First-principles data

Nb3AlC2 (space group P63/mmc) by DFT (r2SCAN) → r2SCAN logarithmically averaged phonon energy ħω_log 33.4 meV, London magnetic penetration depth of the defect-free crystal from r2SCAN 98 nm, intrinsic coherence length ξ_0 from r²SCAN 596 nm, λ⟨ω²⟩ (r2SCAN) 912 meV²
SnGeO4 (space group I-4) by r2SCAN+rVV10 → magnetic moment 0.00 μB/atom
In2AlN3 (space group P63mc) by an optimally tuned hybrid (PBE-based, with a spin-orbit correction) → calculated E_g^dir − E_g (optimally tuned hybrid) 0.00 eV
Li3LuCl6 (space group C2) by DFT (r2SCAN) → shear modulus 13 GPa, Young's modulus E 32 GPa
CuV2O6 (space group P-1) by r2SCANh → enthalpy of formation -2.15 eV atom⁻¹
LiAgGa (space group P63/mmc) by DFT (r2SCAN) → mass per unit volume 6.25 g/cm^3, energy above the lowest-energy combination of other phases 53 meV/atom, cohesive energy of the solid 2.63 eV atom⁻¹, DOS at E_F 0.27 per eV per atom
Cd3Se2S (space group Cc) by DFT (r2SCAN) → d_h 0.1 pC/N, largest shear piezoelectric strain constant 8.99 pC/N, max. thickness-shear k² 2.1 %
AgHg2AlTe4 (space group I-42m) by r2SCAN+rVV10 → mass per unit volume 6.70 g/cm^3, energy above the lowest-energy combination of other phases 2 meV/atom, cohesive energy of the solid 2.58 eV atom⁻¹
Sr2GaSbO6 (space group R-3) by hybrid DFT (HSE06) → calculated E_gap 3.33 eV [expt.: Sr2GaSbO6 (B-site ordered tetragonal double perovskite, I4/m): band gap 3.83 eV (powder, 300 K, diffuse reflectance)]
Ca2Ge2As3P (space group C2) by r2SCANh → calculated E_g^dir 1.98 eV, calculated band-gap energy (incl. SOC) 1.29 eV, mass per unit volume 4.01 g/cm^3, energy above the lowest-energy combination of other phases 109 meV/atom
Y4BiTe3 (space group Pm-3m) by linear response in LDA → highest Stoner factor 0.33
famatinite Cu3SbS4 (space group I-42m), (102) surface by DFT (r2SCAN) → γ_surf 0.32 J/m²
CuHg2AlTe4 (space group I-4), temperature: 300, bands: hse06, carriers: holes, doping: 19 by r2SCAN's bands fitted to HSE06's (with spin-orbit coupling) → bandgap of the input band structure (HSE06 with SOC) 0.80 eV
GdFe2Si2 (space group I4/mmm) by DFT (r2SCAN) → enthalpy of formation -0.55 eV atom⁻¹
Ni2Ge (space group P63/mmc) by G0W0 from r2SCAN → G0W0 electron lifetime at 2 eV 7.4 fs, electron inelastic mean free path λ at 2 eV in the G0W0 approximation 5.5 nm, electron inelastic mean free path λ at 5 eV in the G0W0 approximation 2.1 nm, G0W0 quasiparticle lifetime of holes 2 eV below the Fermi level 3.1 fs, G0W0 hole inelastic mean free path at 2 eV 0.4 nm
YTeBr (space group Pmmn) by r2SCAN+rVV10 → magnetic moment 0.00 μB/atom